compound, space group, method, result, measured
AgBiSCl₂, "Cmcm, orthorhombic", HSE06, computed band gap 2.03 eV, -
Hg₃HfSe₂F₆, "P3̄m1, trigonal", r2SCAN+D4, mean atomic volume 20.7 Å^3/atom, -
TiTeSe, P21/m, r2SCAN, magnetization M 0.00 μB per atom, -
Ta₅Sb₄, "I4/m, tetragonal", r2SCAN, mean atomic volume 21.1 Å^3/atom, "volume 20.62 Å³/atom (293 K, diffraction)"
AuCu3-type YTl3, Pm-3m, "phonons alone in PBEsol, at 300 K", electron MFP at 300 K 8.0 nm, -
NaNdO2, I41/amd, r2SCAN, formation energy per atom -2.87 eV atom⁻¹, -
SbF3, Ama2, HSE06, computed band gap 5.86 eV, optical gap 4.3 eV (UV-vis-NIR absorption edge)
ThSe₂Cl₂, "C2/m, monoclinic", r2SCAN+rVV10, ρ_calc 5.21 g/cc; energy above the convex hull of competing phases 31 meV per atom; energy of cohesion 4.77 eV atom⁻¹, -